When TiIrZnGa [F4̄3m, No. 216] is calculated with HSE06, the calculated largest gap near EF is 0.697 eV and the calculated energy gap between occupied and unoccupied states is 0.697 eV.
When Ge₃SiC₄ [P6̄m2, No. 187] is calculated with LDA, the calculated largest gap near EF is 1.368 eV and the calculated energy gap between occupied and unoccupied states is 1.368 eV.
When a Rh_Se center (site 1 of 2) in ε-InSe [P6̄m2, No. 187] (substitution level 1/16) is calculated with HSE06, the calculated largest gap near EF is 0.977 eV and the calculated energy gap between occupied and unoccupied states is 0.000 eV. Measurements on undoped InSe (P-6m2) find a band gap of 1.31 eV (4 K, near-band-edge photoluminescence peak).
We ran DD-RSH-CAM on RbNaS [P4/nmm] and found that its calculated largest gap near EF is 4.401 eV and its calculated energy gap between occupied and unoccupied states is 4.401 eV.
We ran PBEsol on NaAl₁₁N₁₂ [P1, No. 1] (intermediate pair configuration) and found that its calculated largest gap near EF is 3.217 eV and its calculated energy gap between occupied and unoccupied states is 0.000 eV.
When a neutral V_Cd center in NaCdSb [P4/nmm, No. 129] (calculated in a cell of 24 atoms) is calculated with HSE06, the calculated largest gap near EF is 0.748 eV and the calculated energy gap between occupied and unoccupied states is 0.000 eV.
When a Sb_N center (site 1 of 2) in Al₆N₂P₃As [Cm, No. 8] (substitution level 1/6) is calculated with LDA, the calculated largest gap near EF is 0.283 eV and the calculated energy gap between occupied and unoccupied states is 0.283 eV.
We ran r2SCAN on a neutral Na-on-Hg antisite in CsNaHgTe2 [I-4m2] (45-atom cell) and found that its calculated largest gap near EF is 0.918 eV and its calculated energy gap between occupied and unoccupied states is 0.000 eV.
When C substituting for O (next to 2 V) in HfV2O7 [Pa-3] (1 in 28) is calculated with DD-r2SCANH, the calculated largest gap near EF is 4.080 eV, the calculated energy gap between occupied and unoccupied states is 4.080 eV and the net spin magnetization integrated over the cell is 2 μ_B.
We ran mBEEF on Al substituting for Cd (site 4 of 4) in MgCd2S3 [P3m1] (1 in 12) and found that its calculated largest gap near EF is 2.059 eV and its calculated energy gap between occupied and unoccupied states is 0.000 eV.
When a neutral P_In center in InGa₃P₃As [Pm, No. 6] (calculated in a cell of 32 atoms) is calculated with GW (G₀W₀@HSE06) (remark: doubtful), the calculated largest gap near EF is 0.973 eV.
When a Br_O center in zircon-type LuVO₄ [I4₁/amd, No. 141] (substitution level 1/24) is calculated with HSE06, the calculated largest gap near EF is 2.706 eV, the calculated energy gap between occupied and unoccupied states is 2.706 eV, the net spin magnetization integrated over the cell is 1 μ_B and the max. atomic spin moment ms is 0.752 μ_B. In the lab, undoped LuVO4 (I41/amd) shows a band gap of 3.87 eV (luminescence excitation spectra).
We ran DD-RSH-CAM on Sn substituting for Pb in Pb2GeBr6 [P-31m] (1 in 6) and found that its calculated largest gap near EF is 3.537 eV and its calculated energy gap between occupied and unoccupied states is 3.537 eV.
When an Al_Ga center in InGaSe₃ [C2/m, No. 12] (substitution level 1/6) is calculated with r2SCAN+D3(BJ), the calculated largest gap near EF is 1.101 eV and the calculated energy gap between occupied and unoccupied states is 1.101 eV.
When RbH₂SeI [Pmma, No. 51] is calculated with DD-r2SCANH, the calculated largest gap near EF is 6.144 eV and the calculated energy gap between occupied and unoccupied states is 6.144 eV.
We ran LDA on CsHg₂InSe₄ [I222, No. 23] and found that its calculated largest gap near EF is 1.359 eV and its calculated energy gap between occupied and unoccupied states is 1.359 eV.
When Al substituting for Mn in RbMnI3 [P63/mmc] (1 in 6) is calculated with PBE0, the calculated largest gap near EF is 1.893 eV, the calculated energy gap between occupied and unoccupied states is 1.625 eV, the net spin magnetization integrated over the cell is 4 μ_B and the max. atomic spin moment ms is 4.531 μ_B.
We ran r2SCAN+D3(BJ)-ATM on a neutral Alᵢ center in CsH₄AlO₂F₄ [C2/c, No. 15] (calculated in a cell of 24 atoms) and found that its calculated largest gap near EF is 3.082 eV and its calculated energy gap between occupied and unoccupied states is 1.899 eV.
We ran rVV10 on Cr substituting for Ag in AgNCO [Cmcm] (12.5% Cr) (remark: doubtful: the moment doesn't fit the electron count, so bands are partly filled on this k-mesh) and found that its calculated largest gap near EF is 0.450 eV and its calculated energy gap between occupied and unoccupied states is 0.000 eV. Measurements on undoped AgNCO (Cmcm) find an optical gap of 4.0 eV (optical).
When Sb substituting for Bi (3-fold site) in Bi2AsS2 [C2/m] (8.33% Sb) is calculated with DD-r2SCANH, the calculated largest gap near EF is 0.816 eV and the calculated energy gap between occupied and unoccupied states is 0.816 eV.
We ran MS-B86bl on AlB₅N₆ [P3m1, No. 156] and found that its calculated largest gap near EF is 3.647 eV and its calculated energy gap between occupied and unoccupied states is 3.647 eV.
We ran HSE06 on a Sb_P center in wurtzite InP [P6₃mc, No. 186] (substitution level 1/18) and found that its calculated largest gap near EF is 1.247 eV and its calculated energy gap between occupied and unoccupied states is 1.247 eV. Experiment gives InP (P63mc) a band gap of 1.42 eV (nanostructure, 300 K, photoluminescence).
When Pb8Se5Te3 [C2/m] is calculated with DD-PBE0, the calculated largest gap near EF is 0.720 eV and the calculated energy gap between occupied and unoccupied states is 0.720 eV.
We ran HSE06 on Cs substituting for K in K2B2ZrO6 [R-3m] (1 in 8) and found that its calculated largest gap near EF is 5.322 eV and its calculated energy gap between occupied and unoccupied states is 5.322 eV.